| Compound | Space group | Case | Theory | Remark | Result | observed |
|---|---|---|---|---|---|---|
| MnB2 | P6/mmm | - | WC | - | density of states within about 0.4 eV of the Fermi level 0.258 states/eV per atom; largest spin moment on one atom 2.124 μB | ordered moment = 2.6 μB (powder, for Mn, neutron diffraction) |
| MgAuGa | P-62m | In substituting for Au (next to 6 Ga and 3 Mg), 16.7% In | DFT-PBE | - | density of states within about 0.4 eV of the Fermi level 0.341 states/eV per atom | - |
| Hf2Ti2C3N | R3m | boron atom occupying a carbon lattice site (B(C)) (site 2 of 3), with 8.33% boron | DFT-PBE | - | density of states within about 0.4 eV of the Fermi level 0.194 states/eV per atom | - |
| CsCl-type MgLu | - | neutral magnesium-site vacancy (V(Mg)), periodic cell with 32 atoms | DFT-r2SCAN | - | density of states within about 0.4 eV of the Fermi level 0.889 states/eV per atom | - |
| ordered Hf0.5Ti0.5N | P4/mmm | +2% biaxial strain in the (001) plane | LAK | - | density of states within about 0.4 eV of the Fermi level 0.403 states/eV per atom | - |
| ordered W0.5Mo0.5N | P3m1 | - | DFT-PBE | - | density of states within about 0.4 eV of the Fermi level 0.365 states/eV per atom | - |
| Sn2Mo2S7Se | P3m1 | - | PBE+D3(BJ) | - | density of states within about 0.4 eV of the Fermi level 0.187 states/eV per atom | - |
| Ta2VMn3Sn2 | Amm2 | - | DFT-PBEsol | - | density of states within about 0.4 eV of the Fermi level 0.940 states/eV per atom; spin polarisation near the Fermi level -1.80 %; largest spin moment on one atom 1.882 μB; energy of mixing from V3Mn3Sn2 and Ta3Mn3Sn2 in the P-6m2 structure 11.56 meV/atom | - |
| AlB2-type ZrB2 | P6/mmm | - | DFT-PBE | - | density of states within about 0.4 eV of the Fermi level 0.094 states/eV per atom | - |
| Cd4S3O | Pm-3m | - | DFT-PBEsol | doubtful | density of states within about 0.4 eV of the Fermi level 0.066 states/eV per atom | - |
| V5S4 | I4/m | tellurium atom occupying a sulfur lattice site (Te(S)), 1-in-12 replacement | r2SCAN+rVV10 | - | density of states within about 0.4 eV of the Fermi level 0.618 states/eV per atom | - |
| Na3AgIn2 | Fd-3m | - | DFT-PBEsol | doubtful | density of states within about 0.4 eV of the Fermi level 0.337 states/eV per atom | - |
| rock-salt LuS | - | yttrium atom occupying a lutetium lattice site (Y(Lu)), 1-in-16 replacement | DFT-PBEsol | - | density of states within about 0.4 eV of the Fermi level 0.390 states/eV per atom | - |
| NaCl-type ThN | - | - | DFT-r2SCAN | - | density of states within about 0.4 eV of the Fermi level 0.443 states/eV per atom | - |
| epsilon-FeSi-type NiSi | - | copper atom occupying a nickel lattice site (Cu(Ni)), with 12.5% copper | DFT-r2SCAN | - | density of states within about 0.4 eV of the Fermi level 0.372 states/eV per atom | - |
| HfMoCN | P3m1 | zirconium atom occupying a hafnium lattice site (Zr(Hf)), 1-in-9 replacement | DFT-PBE | - | density of states within about 0.4 eV of the Fermi level 0.375 states/eV per atom | - |